C₁₈H₁₀O₃NSF₅ (space group P2₁)
functional: HSE06+D3
computed VBM–CBM gap: 4.1 eV

PbLa2Br2 (space group R-3m)
functional: HSE06 hybrid DFT
computed VBM–CBM gap: 0.5 eV

SnBeAg₂Te₄ (space group I4̄2m)
functional: HSE06 hybrid DFT
computed VBM–CBM gap: 0.3 eV

InKSe₂ (space group I4/mcm)
functional: HSE06 with spin-orbit coupling
computed VBM–CBM gap: 2.6 eV
experimental value: InKSe2 (C2/c): band gap = 2.71 eV (film, UV/visible spectroscopy)

InNa₃Cl₆ (space group P3̄1c)
functional: HSE06 hybrid DFT
computed VBM–CBM gap: 5.4 eV

Sb4Se3S3 (space group Pmc21)
functional: G0W0 with spin-orbit coupling
computed VBM–CBM gap: 1.5 eV
experimental value: Sb4Se3S3 (alloy, Pnma): band gap = 1.33 eV (nanostructure, optical absorption)

CdCa₄S₅ (space group R3m)
functional: GW (G0W0 from r²SCAN)
computed VBM–CBM gap: 3.5 eV

Sc₂OSe₂ (space group C2/m)
functional: r2SCAN meta-GGA
computed VBM–CBM gap: 1.4 eV

Sr2InOsO6 (space group P21/c)
functional: HSE06 hybrid DFT
computed VBM–CBM gap: 2.5 eV

Al4SnO8 (space group C2/m)
functional: HSE06 hybrid DFT
computed VBM–CBM gap: 5.5 eV

ZnCdSi₂As₄ (space group I4̄)
functional: DD-RSH-CAM with spin-orbit coupling
computed VBM–CBM gap: 1.7 eV

Ti₃O₃N₂ (space group Cmcm)
functional: HSE06 hybrid DFT
computed VBM–CBM gap: 2.8 eV